DFT results

Calculations on a boron substitutional on carbon (site 1 of 3) in monoclinic Nb<sub>6</sub>C<sub>5</sub> [C2/m, monoclinic] (20% B doping) with LDA yield a lattice constant a of 5.436 Å, a lattice constant b of 9.436 Å, a lattice constant c of 5.439 Å, a mean distance from the doped site to its 6 nearest neighbours of 2.236 Å and a change in volume per atom of 1.415 %.
With PBE, we obtain for a neutral cesium interstitial in vacancy-ordered double perovskite cesium hexachloromolybdate(IV) (36 atoms per supercell) a net spin moment of the cell of 9 μB and a largest spin moment on one atom of 1.574 μB.
Calculations on monoclinic In<sub>5</sub>Al<sub>3</sub>As<sub>2</sub>Sb<sub>6</sub> [Pm, monoclinic] with PET-OMat-S (machine-learned potential) yield a shear modulus (Hill average) of 22.81 GPa, a Young's modulus (Hill average) of 58.18 GPa, a Poisson's ratio (Hill average) of 0.275, a Vickers hardness (empirical estimate) of 3.444 GPa, a longitudinal speed of sound in a polycrystal of 3.853 km/s and a transverse speed of sound in a polycrystal of 2.146 km/s.
With PBE, we obtain for a neutral strontium monovacancy (next to 1 S and 5 Se) in tetragonal ordered SrSe<sub>0.5</sub>S<sub>0.5</sub> [P4/nmm, tetragonal] (32 atoms per supercell) a mean outward shift of the defect site's first shell of neighbours of 0.032 Å and a largest shift of a host atom of 0.106 Å.
Calculations on Cd2Zn2SeTe3 [Pmm2] with PBE yield an energy of formation of -0.49 eV per atom.
Calculations on a neutral arsenic monovacancy in trigonal ordered AlP<sub>0.5</sub>As<sub>0.5</sub> [P3m1, trigonal] ((0001) biaxial strain ε = +1.2%, 36-atom cell, relative to the pure elements) with MACE-MPA-0 (machine-learned potential) yield a defect formation energy of 3.47 eV.
With PBE, we obtain for a gallium substitutional on silicon in cubic Si<sub>3</sub>Sb<sub>4</sub> [I-43d, cubic] (16.7% Ga doping) a mean distance from the doped site to its 4 nearest neighbours of 2.725 Å and a change in volume per atom of 1.030 %.
With PBEsol, we obtain for monoclinic NaLiV<sub>2</sub>O<sub>6</sub> [C2/c, monoclinic] (remark: doubtful: the cell and its end members may not have kept one structure) an energy of mixing from NaVO3 and LiVO3 in the C2/c structure of -6.646 meV/atom.
With PBE+D3(BJ), we obtain for a 2D sheet of rhombohedral indium monotelluride (InTe) [R3m, rhombohedral] (2-layer stack) an ionization potential of 5.04 eV.
With PBE+D3(BJ), we obtain for triclinic Sb<sub>2</sub>SeTe<sub>2</sub> [P1, triclinic] a computed gap between filled and empty levels of 0.133 eV.
With PET-OMat-S (machine-learned potential), we obtain for trigonal Sc<sub>2</sub>GaN<sub>3</sub> [P-3m1, trigonal] an energy of formation of -1.30 eV per atom.
Calculations on a neutral germanium monovacancy (site 2 of 6) in monoclinic Ge<sub>6</sub>SeTe<sub>5</sub> [Cm, monoclinic] (36-atom supercell, elemental reference states) with MACE-MPA-0 (machine-learned potential) yield a defect formation energy of 0.07 eV.
Calculations on Pt3SiGe [Cmcm] with r2SCAN (remark: doubtful: it includes the strain energy of another functional's geometry) yield an energy of formation of -0.57 eV per atom.
With PBEsol, we obtain for ThCo2Si2 [I4/mmm] (remark: without LO-TO splitting) a top optical phonon of 384 cm⁻¹.
With PBE+D2, we obtain for a 2D sheet of rhombohedral carbon (C) [R-3m, rhombohedral] (2-layer stack) a cleavage energy of 0.38 J/m².
Calculations on the (100) surface of monoclinic RuCoNi [P2<sub>1</sub>/m, monoclinic] (8.7 Å thick layer) with PBE yield a net moment of 0.73 μB per atom.
Calculations on monoclinic AlB<sub>2</sub>N<sub>3</sub> [Cc, monoclinic] with r2SCAN yield a computed band gap of 3.87 eV.
Calculations on orthorhombic Ti<sub>2</sub>CuAl [Cmmm, orthorhombic] with MACE-MPA-0 (machine-learned potential) yield a shear modulus (Hill average) of 52.14 GPa, a Young's modulus (Hill average) of 136.1 GPa and a Poisson's ratio (Hill average) of 0.305.
Calculations on a bismuth substitutional on sulfur (next to 3 Mo) in hexagonal NbMoS<sub>4</sub> [P-6m2, hexagonal] (6.25% Bi doping) with optB88-vdW yield a density of states within about 0.4 eV of the Fermi level of 0.504 states/eV per atom.
Calculations on Cs2PtCl3F3 [Fmm2] with r²SCAN+SOC yield an energy of formation of -1.94 eV per atom.
Calculations on the (100) surface of orthorhombic BaHfTe<sub>3</sub> [Pnma, orthorhombic] (8.0 Å thick layer) with PBE0@PBE yield an electron affinity of 3.81 eV.
Calculations on orthorhombic PtNiGeSi [Pmm2, orthorhombic] with PBEsol yield a transverse speed of sound in a polycrystal of 2.337 km/s and an elastic Debye temperature of 326.9 K.
As measured, TiO2 (P42/mnm) has an ionisation energy of 7.36 eV (single crystal, (001) face, photoelectron spectroscopy). With PBEsol, we obtain for the (001) surface of titanium dioxide(B) (18.8 Å thick layer) an ionization potential of 6.96 eV.
With HSE06, we obtain for In2AlPSb2 [Cm] a computed band gap of 1.12 eV.